First-principles data

NaBa3BiO6 (space group R-3c) was studied in r2SCAN, where its E_form equals -2.3 eV atom⁻¹.

Within r2SCAN, ZrCO4 (space group I4_1/amd) (no spin) is found to have a computed minimum direct band gap of 4.91 eV.

Dy2S3 (space group Pnma) was studied in r2SCAN, where its average volume per atom equals 21 Å³ per atom. As measured, it has a volume of 21.38 Å³/atom (diffraction).

Within an independent-particle absorption spectrum (r2SCAN, shifted to HSE06's gap), inverse spinel Zn2SnO4 (space group Imma) (gap: HSE06, wavelength: 589, thickness: 500) is found to have a computed energy of the absorption threshold above the fundamental gap of 1.03 eV, a real part of the complex refractive index at 589 nm of 1.97 and a Δn at 589 nm of 0.036. When Zn2SnO4 (Fd-3m) is measured, the refractive index is 2.

KIn(CN)4 (space group I4_1/a) was studied in r2SCAN, where its E_form equals 0.1 eV atom⁻¹.

MgZr3N4 (space group I4/mmm) was studied in PBEsol, where its bulk modulus B0 equals 243 GPa.

Zr substituting for Nb (Zr_Nb) in TlNbOI4 (space group C2) was studied in a hydrogen-like model (on r2SCAN+rVV10's band mass) (remark: a hydrogen-like estimate), where its ionisation energy of the defect's deepest level with respect to the closer band edge equals 0.03 eV and its acceptor CTL w.r.t. VBM equals 0.03 eV.

Sm2C2Te (space group C2/m) was studied in HSE06 (remark: 4f moments left out), where its magnetic moment equals 0.0 μB/atom.

Within RPBE, Li3Ni4Ge2 (space group P-3m1) (compare: mixture) is found to have a volume calculated with the RPBE functional of 12.13 Å³ per atom, a formation energy computed using the RPBE functional of -0.297 eV atom⁻¹ and a largest atomic magnetic moment calculated with the RPBE functional of 0.00 μ_B.

Within HSE06, Ruddlesden-Popper SrLa2Al2O7 (space group I4/mmm) is found to have a computed minimum direct band gap of 4.68 eV and a computed energy gap including spin-orbit interaction of 4.38 eV.

SbAs3Te6 (space group Cm) was studied in r2SCAN+rVV10, where its E_form equals 0.0 eV atom⁻¹.

Ba3GeO5 (space group I4/mcm) was studied in r2SCAN+rVV10, where its average volume per atom equals 17 Å³ per atom.